[DFT-PBEsol] InAl4As3P2 (Imm2): bulk elastic modulus = 74 GPa
[DFT-PBEsol] D022 VNi3 (I4/mmm): lowest ω_opt(Γ) (< 0 if imaginary) = 214.3 cm-1
[PET-MAD-S 1.6 (machine-learned potential)] CaScP (P4/nmm): formation energy per atom = -1.1 eV atom⁻¹
[r2SCAN+rVV10] TlSnF3 (R-3): elastic stiffness constant C13 = 19.77 GPa, elastic stiffness constant C33 = 38.05 GPa, elastic stiffness constant C44 = 3.29 GPa, Hill-averaged Poisson ratio = 0.454, speed of sound (longitudinal, polycrystalline) = 2.106 km/s, transverse acoustic velocity vT in polycrystalline form = 0.611 km/s
[DFT (r2SCAN)] orthorhombic yttrium indium oxide, +1.5% shear strain between [001] and [010]: elastic strain energy = 0.465 meV atom⁻¹, shear stress τ = 0.771 GPa
[MVS] BaSr3Ti4O12 (P4/mmm): computed lowest direct bandgap = 2.519 eV [lab value: Ba0.25Sr0.75TiO3 (alloy, Pm-3m): band gap = 3.4 eV (film, UV-vis spectrophotometry)]
[PET-OMat-S (machine-learned potential)] potassium azide (KN3) (R-3m): volume per atom = 21 Å^3/atom [lab value: KN3 (I4/mcm): volume = 16.62 Å³/atom (diffraction)]
[AM05] NbMo4Si (Amm2), +2% uniaxial strain along [001], other dimensions held: DOS within ~0.2 eV of EF = 0.842 states/eV per atom
[B3PW91] SrNiSeO6 (P312), at 4 GPa: computed lowest direct bandgap = 3.393 eV
[DFT (r2SCAN)] InSbO3 (R3m), at 6 GPa: static εr = 10
[DFT-PBEsol] Y2In2BN5 (R-3m): lowest ω_opt(Γ) (< 0 if imaginary) = -502.1 cm-1
[DFT-PBEsol] Ag4Pt2GaGe (P-6m2): bulk elastic modulus = 133 GPa
[SOGGA11-X] LuO2 (Immm): computed bandgap = 7.3 eV
[hybrid DFT (HSE06)] NbInSn (Cmcm): computed bandgap = 0.0 eV
[DFT-PBEsol] Ni2CuAl (P4/mmm): θD from elastic constants = 508.5 K
[HISS] Ta5Ni2 (I4/mmm), on the lattice of Ta5Pd2: DOS within ~0.2 eV of EF = 0.773 states/eV per atom
[PET-OMat-S (machine-learned potential)] Hf3TiRh4P4 (P-43m): lowest ω_opt(Γ) (< 0 if imaginary) = 104.1 cm-1
[DFT-PBEsol] K3MoO3F3 (R3): formation energy per atom = -2.5 eV atom⁻¹
[DFT (r2SCAN)] HfTeH2 (R3m): formation energy per atom = -0.6 eV atom⁻¹
[PET-OMat-S (machine-learned potential)] Mn3Co4Si (I4/mmm): lowest ω_opt(Γ) (< 0 if imaginary) = 180.9 cm-1
[hybrid DFT (HSE06)] ReO3-type tungsten(VI) oxide, +3.6% biaxial strain in the (111) plane, other dimensions held (remark: without LO-TO splitting): highest phonon wavenumber at q = 0 (without LO–TO splitting) = 513 cm-1
[DD-r2SCANH] ScInN2 (C2/m): computed bandgap = 2.5 eV
[AM05] NbTi2SiC4 (P3m1): formation energy per atom = 0.0 eV atom⁻¹
[r2SCAN+rVV10] Pb2SnBr6 (R-3m): lowest ω_opt(Γ) (< 0 if imaginary) = 15.43 cm-1
[DFT (r2SCAN)] Hf2MoPt (Fm-3m) (remark: without LO-TO splitting): highest phonon wavenumber at q = 0 (without LO–TO splitting) = 198 cm-1
[hybrid DFT (HSE06)] barium hexafluoronickelate(IV) (BaNiF6) (R-3m): computed bandgap = 3.9 eV
[hybrid DFT (HSE06)] Ag6AsPS8 (Pm), -2.4% uniaxial strain along [100], other dimensions held: average nearest-neighbor distance = 2.269 Å, shortest S nearest-neighbour distance = 2.042 Å, longest S bond length in the first coordination shell = 2.592 Å
[DFT-PBEsol] CuAu2In (P4/mmm): θD from elastic constants = 176.6 K
[DFT-PBEsol] GeSi11C2 (R3m), -1.6% uniaxial strain along [0001]: lowest ω_opt(Γ) (< 0 if imaginary) = 55.78 cm-1
[HSE12+SOC] Na3TeF (Pm-3m), -0.8% biaxial strain in the (001) plane: lowest ω_opt(Γ) (< 0 if imaginary) = 110.2 cm-1
[PET-OMat-S (machine-learned potential)] GaAl3P2Sb2 (Cm): volume per atom = 25 Å^3/atom
[hybrid DFT (HSE06)] Pb2Sn2SeTe3 (R3m), +0.5% biaxial strain in the (0001) plane (remark: doubtful: the cells may differ in a second way, such as a distortion that only some of them made, so their differences needn't come from the stated change): computed lowest direct bandgap = 0.594 eV